## LuBa₂AsO₆ [Fm3̄m]
r2SCAN results
volume: 13 Å³/atom

## Ir₃TiSc₂ [P2/m]
PBEsol results
volume: 16 Å³/atom

## Zn₂NiRh [P4/mmm]
r2SCAN results
volume: 13 Å³/atom

## TiZrHf₂N₄ [P4mm]
PET-OMat-S (machine-learned potential) results
volume: 11 Å³/atom

## Ag₂BaSe₂ [P3̄m1]
vdW-DF2 results
volume: 30 Å³/atom

## Mo2BSn [P63/mmc]
r2SCAN+SOC results
volume: 15 Å³/atom

## Mg₂Ge₃O₈ [C2/m]
r2SCAN results
volume: 10 Å³/atom

## WVO₅ [Amm2]
HSE06 results
volume: 12 Å³/atom

## Ga₅IrHf [P4/mmm]
PBEsol results
volume: 17 Å³/atom

## Sn₂S₂SeTe [P1]
optB88-vdW results
volume: 27 Å³/atom

## Fe₂LaC₂ [I4/mmm], (001) biaxial strain, ε = +4.5%
PBEsol results
volume: 13 Å³/atom

## NbIr [P4/mmm]
PBEsol results
volume: 16 Å³/atom
experiment: volume 15.68 Å³/atom (diffraction)

## Ga₂Al₂In₃SbAs₆ [Cm]
SevenNet-l3i5 (machine-learned potential) results
volume: 27 Å³/atom

## rock-salt InSe [Fm3̄m]
LDA results
volume: 24 Å³/atom

## CsNaO [P4/nmm]
HSE06 results
volume: 22 Å³/atom

## Mo₂WSe₂Te₄ [P3m1], (0001) biaxial strain, ε = +1%
SCAN+rVV10 results
volume: 25 Å³/atom

## Rh₂Ir₂Fe [Cm]
SOGGA results
remark: not the ground state
volume: 13 Å³/atom

## Sn₃Si₅GeC₃ [Cm], (001) biaxial strain, ε = -1.5%
PET-OMAD-S (machine-learned potential) results
volume: 18 Å³/atom

## Al₂NP [Pmn2₁]
r2SCAN results
volume: 15 Å³/atom

## half-Heusler MgLiSb
PBEsol results
volume: 24 Å³/atom

## ordered Sr₀.₂₅Ca₀.₇₅Se₂ [P2]
PET-OMat-S (machine-learned potential) results
volume: 27 Å³/atom

## C₅P₄ [R3c]
rVV10 results
volume: 21 Å³/atom

## SrAs2O6 [P-31m]
BLYP results
volume: 13 Å³/atom

## MoAuLiSe₄ [I4̄]
MACE-MPA-0 (machine-learned potential) results
volume: 29 Å³/atom